First-principles data

crystal; space group; case; theory; remark; result; experiment
AuCu3; P63/mmc, No. 194; Co-for-Cu substitution, 1 of 18 replaced; PBEsol; -; "spin polarisation near the Fermi level -25.17 %; largest spin moment on one atom 1.336 μB"; -
In3PSb2; Cm, No. 8; (010) slab, thickness t = 13.4 Å; WC; -; ionization potential 4.53 eV; -
SrZn2P2; I4/mmm; -; HSE06; -; calculated band gap 0.89 eV; SrZn2P2 (P-3m1): optical gap 1.7 eV (an indirect gap, at an unstated temperature, from a diffuse-reflectance Tauc plot, on a powder)
CaAu2; Imma, No. 74; neutral N at an interstitial site, 24 atoms/cell; PBEsol; -; largest shift of a host atom 0.900 Å; -
RbNaTlBi; R3m, No. 160; (11-20) slab, thickness t = 7.9 Å; r2SCAN; -; "mean distance to the nearest neighbour 3.189 Å; distance between the film's outermost nuclei 6.606 Å; shortest distance between two atoms 3.006 Å"; -
Fr2HgF2Cl2; I4/mmm, No. 139; (100) slab, thickness t = 12.4 Å; r2SCAN+rVV10+SOC; doubtful: it includes the strain energy of another functional's geometry; surface energy 0.30 J/m2; -
RhPtCu4; P4/mmm, No. 123; (110) slab, thickness t = 5.7 Å; r2SCAN; -; density of states within about 0.2 eV of the Fermi level 0.870 states/eV per atom; -
Pd3Zn2Al2; R-3m, No. 166; (0001) slab, thickness t = 20.4 Å; HSE06; doubtful: it includes the strain energy of another functional's geometry; surface energy 1.14 J/m2; -
TaW2Mo; Pmmm, No. 47; -; BEEF-vdW; -; density of states within about 0.4 eV of the Fermi level 0.462 states/eV per atom; -
MoTlOCl4; C2; -; HSE12s; -; calculated band gap 1.87 eV; -
C11b Cr2Al; I4/mmm, No. 139; Si-for-Cr substitution, 1 of 18 replaced; PBEsol; -; substitution energy 0.23 eV; -
Pd2Pt2Ni4SiGe3; Pm, No. 6; -; PBEsol; -; volume 13.1 Å³/atom; -
Zr6AlTe2; P31m; Se substituting for Te, 1 in 6; LDA; doubtful: it includes the strain energy of another functional's geometry; substitution energy -0.56 eV; -
Au3Ag5; I-4m2, No. 119; (100) slab, thickness t = 4.1 Å; HISS; -; calculated band gap 0.00 eV; -
NbVCo2Ge2; Pm, No. 6; Fe-for-Co substitution (site 1 of 8), 1 of 16 replaced; PBEsol; doubtful; substitution energy 0.89 eV; -
Nb4GaC2P; P-6m2; -; OFR2; -; density of states within about 0.4 eV of the Fermi level 0.386 states/eV per atom; -
SrRhPdP2; I-4m2, No. 119; -; PBEsol; -; density of states within about 0.4 eV of the Fermi level 0.597 states/eV per atom; -
NbV3Ir4; I4/mmm, No. 139; -; r2SCAN; doubtful: the cell and its end members may not have kept one structure; energy of mixing from NbIr and VIr in the P4/mmm structure 27.11 meV/atom; -
K2CdSiTe4; I-42m, No. 121; -; EV93; doubtful; hole mass (harmonic mean over directions) 0.809 m_e; -
Sc4PdZnAl2; R-3m, No. 166; -; r2SCAN+D3(BJ)-ATM; -; density of states within about 0.4 eV of the Fermi level 0.587 states/eV per atom; -
A15 V3Pt; Pm-3n, No. 223; Sb-for-Pt substitution, 1 of 8 replaced; HSE06; -; density of states within about 0.4 eV of the Fermi level 0.633 states/eV per atom; -
Ti6MoCo5; Cmmm, No. 65; -; MACE-MPA-0 (machine-learned potential); without LO-TO splitting; highest zone-center phonon 327 cm-1; -
Hf3Fe2In; P4/mmm, No. 123; -; r2SCAN; -; density of states within about 0.4 eV of the Fermi level 0.508 states/eV per atom; -
CrO2 (chromium dioxide); Pnma, No. 62; S-for-O substitution (site 2 of 2), 6.25% S doping; LAK; -; "density of states within about 0.4 eV of the Fermi level 0.326 states/eV per atom; spin polarisation near the Fermi level 99.79 %; net spin moment of the cell 16 μB; largest spin moment on one atom 2.438 μB"; -
Cr2Rh3; I4/mmm, No. 139; -; r2SCAN; -; "lattice constant a 2.650 Å; lattice constant c 18.27 Å; density 10.68 g/cm³; mean distance to the nearest neighbour 2.550 Å; shortest distance between two atoms 2.534 Å"; -
Sc4RuAg3; P4/mmm, No. 123; neutral Ag-site vacancy (next to 5 Ag, 1 Ru and 8 Sc), 32 atoms/cell; r2SCAN+SOC; -; density of states within about 0.4 eV of the Fermi level 0.749 states/eV per atom; -
TiPtAu; I4mm, No. 107; neutral Pt-site vacancy, 27 atoms per supercell, pure elements as reference; PBEsol; -; formation energy 2.01 eV; -
Co5Pt3Ni6; P3m1; Zn substituting for Ni (site 1 of 6), 5.56% Zn; PBEsol; -; "lattice constant a 2.583 Å; lattice constant c 28.52 Å; mean distance from the doped site to its 12 nearest neighbours 2.577 Å; change in volume per atom 0.404 %"; -
HfZrTa2Se8; -; neutral Se-site vacancy (next to 1 Ta and 2 Zr) in a sheet, 36 atoms/cell; r2SCAN; -; "height between the outermost atoms 3.545 Å; mean outward shift of the defect site's first shell of neighbours 0.414 Å; largest shift of a host atom 0.582 Å"; -
Ti2PdCu2; P4/nmm, No. 129; (110) slab, thickness t = 6.7 Å; PBEsol; -; calculated band gap 0.00 eV; -
CdZn3S2Se2; Cm, No. 8; (010) slab, thickness t = 7.9 Å; r2SCAN; -; electron affinity 3.71 eV; -
FrLuS2; P63/mmc; Hf substituting for Lu, 1 in 8; vdW-DF2; doubtful; "net spin moment of the cell 0.333 μB; largest spin moment on one atom 0.100 μB"; -